Na5Ti3O8 [F222] / HSE / theoretical band-gap energy: 0.70 eV
Ba3Ho4O9 [R32] / HSE (remark: 4f levels left out) / theoretical band-gap energy: 4.81 eV
Ta2Co [I4/mcm] / GGA-PBE / net magnetization: 0.00 μB per atom
SnCl2 [Pmc21] / r²SCAN+rVV10 / theoretical band-gap energy: 2.56 eV [measured: SnCl2 (Pnma): band gap = 3.9 eV (300 K, diffuse reflectance)]
LaTe [P63/mmc] / r²SCAN / crystallographic density D_x: 6.31 g/cc / formation energy with respect to competing phases: 78 meV per atom / atomization energy per atom: 4.86 eV/atom / electronic density of states at the Fermi level N(E_F): 0.63 per eV per atom [measured: LaTe (cubic, Fm-3m): density = 6.68 g/cm³ (theoretical density)]
CuBeP [F-43m] / GGA-PBE / crystallographic density D_x: 4.49 g/cc / formation energy with respect to competing phases: 88 meV per atom / atomization energy per atom: 3.70 eV/atom
Cu2MnGeTe4 [I-42m] / r²SCAN / theoretical band-gap energy: 0.28 eV
Ru2ZnB2 [Cmmm] / r²SCAN / volume per atom: 10.5 Å^3/atom
LaIrH6 [Pa-3] / r²SCAN / volume per atom: 9.4 Å^3/atom
UOF2 [P63/mmc] / r²SCAN+rVV10 / crystallographic density D_x: 9.93 g/cc / atomization energy per atom: 6.55 eV/atom
K2MnF5 [P4/mmm] / r²SCAN+U+rVV10 / crystallographic density D_x: 2.85 g/cc / formation energy with respect to competing phases: 17 meV per atom [measured: K2MnF5 (phase not stated): density = 2.985 g/cm³ (298 K)]
Mn6FeRu [R-3m] / r²SCAN / shear modulus of elasticity: 64 GPa / Young's modulus E: 160 GPa
LiIO4 [P2/c] / rev-vdW-DF2 / E_f: -0.77 eV/atom
BiMnO3 [Pnma] / r²SCAN+U / theoretical E_g^dir: 0.50 eV [measured: BiMnO3 (monoclinic distorted perovskite, C2/c): band gap = 0.9 eV (powder, soft X-ray emission and absorption)]
SrMg2Sb2 [P-3m1] / r²SCAN / E_f: -0.94 eV/atom
HoMn6GaGe5 [Cmm2] / r²SCAN (remark: 4f moments left out) / net magnetization: 0.00 μB per atom
CuVF7 [Imma] / r²SCAN+U / largest atomic magnetic moment: 0.76 μB / spontaneous magnetization: 0.00 T / ferromagnetic stabilization energy relative to the lowest competing magnetic order: -28.7 meV per magnetic atom
Cs2NaTlF6 [Fm-3m] / r²SCAN / B_0: 40 GPa
RbBaAlF6 [P63mc] / r²SCAN / ion-clamped dielectric constant (r²SCAN): 2.23
CaPrAlO4 [I4mm] / r²SCAN / E_f: -3.46 eV/atom
CuVI3 [P63/m] / r²SCAN / crystallographic density D_x: 5.29 g/cc / formation energy with respect to competing phases: 56 meV per atom / atomization energy per atom: 3.02 eV/atom
Cs2Sn2IBr5 [P4/mbm] / r²SCAN+rVV10 / crystallographic density D_x: 4.38 g/cc / formation energy with respect to competing phases: 5 meV per atom / atomization energy per atom: 3.04 eV/atom
BaBiTeS2 [C2] / r²SCAN+rVV10 / volume per atom: 30.5 Å^3/atom
B1 NaH / r²SCAN / net magnetization: 0.00 μB per atom
LiSiO(OH)3 [P1] / r²SCAN+rVV10 / net magnetization: 0.00 μB per atom
FeIr2 [Immm] / r²SCAN / largest atomic magnetic moment: 3.00 μB / spontaneous magnetization: 0.74 T / magnitude of the spin polarization at the Fermi level: 15 % / ferromagnetic stabilization energy relative to the lowest competing magnetic order: 45 meV per magnetic atom
HfTiO4 [Cmmm] / r²SCAN / E_f: -3.53 eV/atom [measured: HfTiO4 (orthorhombic alpha-PbO2 type, disordered, Pbcn): formation enthalpy = -2034 kJ/mol (powder, 298 K, oxide-melt solution calorimetry with tabulated oxide enthalpies)]
AgBI4 [I-4] / r²SCAN / net magnetization: 0.00 μB per atom
Li3AuC4 [C2/m] / G0W0@r²SCAN / theoretical difference between the direct and fundamental G0W0 band gaps without excitonic effects: 0.49 eV
Ti3Sn [Cmcm] / GGA-PBE / shear modulus of elasticity: 41 GPa / Young's modulus E: 111 GPa
SrTeO4 [Pbcn] / r²SCANh / theoretical E_g^dir: 4.22 eV / theoretical band gap including spin-orbit coupling: 4.21 eV / crystallographic density D_x: 5.05 g/cc / formation energy with respect to competing phases: -112 meV per atom
ScNbO4 [I-4m2] / HSE / net magnetization: 0.00 μB per atom